At the r²SCAN, harmonic level, wolframite indium tantalate (space group P2/c) shows a lowest zone-center optical phonon frequency from r2SCAN (imaginary modes shown as negative) of 108 cm⁻¹, a highest Γ-point phonon frequency without LO-TO splitting (r2SCAN) of 820 cm⁻¹, a lowest cell-doubling phonon frequency (r2SCAN, negative if imaginary) of 64 cm⁻¹, a r2SCAN imaginary soft-mode frequency (most negative value, 0 if none) of 0 cm⁻¹, a highest r2SCAN phonon frequency of 823 cm⁻¹ and an average phonon frequency (r2SCAN) of 366 cm⁻¹. Measurements on InTaO4 (P2/c) find a highest zone-centre phonon of 829 cm⁻¹ (powder, Raman scattering). According to r²SCAN, harmonic, Ba3Sc2O5Te (space group P4/mmm) has a lowest zone-center optical phonon frequency from r2SCAN (imaginary modes shown as negative) of 66 cm⁻¹, a highest Γ-point phonon frequency without LO-TO splitting (r2SCAN) of 725 cm⁻¹, a lowest cell-doubling phonon frequency (r2SCAN, negative if imaginary) of 35 cm⁻¹, a r2SCAN imaginary soft-mode frequency (most negative value, 0 if none) of 0 cm⁻¹, a highest r2SCAN phonon frequency of 788 cm⁻¹ and an average phonon frequency (r2SCAN) of 245 cm⁻¹. According to harmonic phonons (r²SCAN, with PBEsol+U's Born charges), alpha-manganese molybdate has a lowest zone-center optical phonon frequency from r2SCAN (imaginary modes shown as negative) of 20 cm⁻¹, a highest Γ-point phonon frequency without LO-TO splitting (r2SCAN) of 932 cm⁻¹, a lowest cell-doubling phonon frequency (r2SCAN, negative if imaginary) of -41 cm⁻¹, a r2SCAN imaginary soft-mode frequency (most negative value, 0 if none) of -41 cm⁻¹ and a highest r2SCAN phonon frequency of 974 cm⁻¹. In experiments on MnMoO4 (C2/m), the highest zone-centre phonon is 944 cm⁻¹ (powder, Raman spectroscopy). According to r²SCAN, harmonic, C1 Ge7 Mg16 N32 Si8 (space group Cm) has a lowest zone-center optical phonon frequency from r2SCAN (imaginary modes shown as negative) of 137 cm⁻¹, a highest Γ-point phonon frequency without LO-TO splitting (r2SCAN) of 959 cm⁻¹, a lowest cell-doubling phonon frequency (r2SCAN, negative if imaginary) of 69 cm⁻¹, a r2SCAN imaginary soft-mode frequency (most negative value, 0 if none) of 0 cm⁻¹, a highest r2SCAN phonon frequency of 995 cm⁻¹ and an average phonon frequency (r2SCAN) of 494 cm⁻¹.